Calculated properties

crystal & symmetry & case & theory & result & measured \\
\hline
Na2AgSb & Cmcm & - & r2SCAN, of the electrons alone, at long wavelengths & n_max − n_min 0.896; RI 3.222 & - \\
Ca3Ir(CN)3 & P63/m & - & r2SCAN & crystal density 4.03 g/cm³; energy above the convex hull of competing phases 13 meV/atom; cohesive energy (E_coh) 5.81 eV/atom & - \\
Rb2Li4Zn2Te7 & P2/m & - & r2SCAN+rVV10 & V/N 30 Å³ per atom & - \\
SrAl5 & P6/mmm & - & PBE & total magnetic moment per atom 0.0 μB per atom & - \\
LiLaMo3O8 & P3m1 & - & LDA & total magnetic moment per atom 0.0 μB per atom & - \\
NiSnSe & Pca21 & - & r2SCAN & V/N 19 Å³ per atom & - \\
LiBeSb & P63mc & - & r2SCAN & total magnetic moment per atom 0.0 μB per atom & - \\
NaGdNiH6 & F-43m & - & r2SCAN & enthalpy of formation -0.4 eV/atom & - \\
lead indium tantalate & R3 & - & r2SCAN & V/N 14 Å³ per atom & - \\
rock-salt NbC & Fm-3m & - & r2SCAN, quasi-harmonic to first order & average linear CTE at 300 K (r2SCAN) 6.4 ppm/K; mean linear CTE (300–1000 K, r2SCAN) 7.6 ppm/K; average Grüneisen parameter at 300 K (r2SCAN) 2.11 & linear thermal expansion coefficient 6.84 10⁻⁶/K (face-centred cubic) \\
LiMgGa & Cmcm & - & r2SCAN & crystal density 3.21 g/cm³; energy above the convex hull of competing phases 58 meV/atom; cohesive energy (E_coh) 2.25 eV/atom; DOS at the Fermi level 0.29 per eV per atom & - \\
TlSbAs4S2 & Pc & - & r2SCAN+rVV10 & average electron effective mass 0.35 m_e & - \\
Cs2NiSb2 & Cmcm & temperature: 300 & Boltzmann equation in PET-MAD, on a structure that the potential relaxed and DFT didn't & mean lattice thermal conductivity κ_L at 300 K (BTE, machine learning potential) 0.64 W/m·K; lattice contribution to the thermal conductivity at 300 K, maximum over all directions (Boltzmann transport, machine-learnt potential) 0.91 W/m·K; lattice thermal conductivity along the least conductive direction at 300 K (BTE, machine-learned potential) 0.47 W/m·K; ratio of κ_L along the most conductive direction to that along the least conductive at 300 K (Boltzmann transport, ML interatomic potential) 1.94; average isotopically pure lattice thermal conductivity at 300 K (BTE, machine-learning potential) 0.65 W/m·K; mean ratio of phonon linewidth to phonon frequency at 300 K from the Boltzmann equation with MLIP force constants 4.5 % & - \\
Ba5Hf3Sb2O15 & Cm & no spin & r2SCAN & V/N 15 Å³ per atom & - \\
HfZnAl2 & P4/mmm & - & r2SCAN & enthalpy of formation -0.4 eV/atom & - \\
HgAl2O4 & Fd-3m & - & r2SCAN & maximum eigenvalue of the hole effective-mass tensor 1.16 m_e; splitting between the top two valence bands at the VBM 0.00 eV; minimum energy separation to the next conduction band for states near the CBM 2.92 eV; minimum splitting between the top two valence bands near the VBM 0.00 eV & - \\
SrHf3S6 & C2/m & wavelength: 633, thickness: 10 & PBEsol, for the best-conducting or the mean polarisation & E_pl of the lowest plasmon mode (best-conducting or average polarization) 1.55 eV & - \\
K2LiCuSi4 & Ama2 & - & a learned potential, harmonic, on a structure that the potential relaxed and DFT didn't & lowest Γ-point optical phonon frequency from a machine-learned potential (negative if imaginary) 38 cm-1; maximum phonon frequency at Γ from a machine-learned interatomic potential (no NAC) 486 cm-1; MLIP-predicted frequency of the softest cell-doubling mode (negative for an unstable mode) 20 cm-1; frequency of the most unstable phonon mode with a machine-learned interatomic potential (negative, or 0 if all modes are stable) 0 cm-1; highest phonon frequency from a machine-learned interatomic potential 488 cm-1; average vibrational frequency calculated with a machine-learned force field 205 cm-1 & - \\
Ga2AlSb3 & Imm2 & - & r2SCAN & enthalpy of formation -0.2 eV/atom & - \\
yttrium monosilicide & Pnma & - & r2SCAN & enthalpy of formation -0.8 eV/atom & YSi (Cmcm): formation enthalpy -135 kJ/mol (298 K) \\
YRhO3 & Pnma & - & r2SCAN & average lattice thermal conductivity κ_L at 300 K without isotope scattering (Boltzmann transport equation, r2SCAN) 4.94 W/m·K; 4ph scattering rate Γ_4ph normalised by the total rate for heat-carrying modes at 300 K (BTE with r2SCAN force constants) 24 % & - \\
K2NiSe2 & Immm & - & r2SCAN+rVV10 & lowest Γ-point optical vibrational wavenumber 69 cm-1; ω_max(Γ) with LO–TO splitting 287 cm-1 & - \\
SrMg2 & Fd-3m & - & r2SCAN & V/N 31 Å³ per atom & SrMg2 (P63/mmc): volume 31.40 Å³/atom (diffraction) \\
YRhP & Pnma & - & r2SCAN, from the Fermi surface & average plasma frequency ω_p 2.90 eV & - \\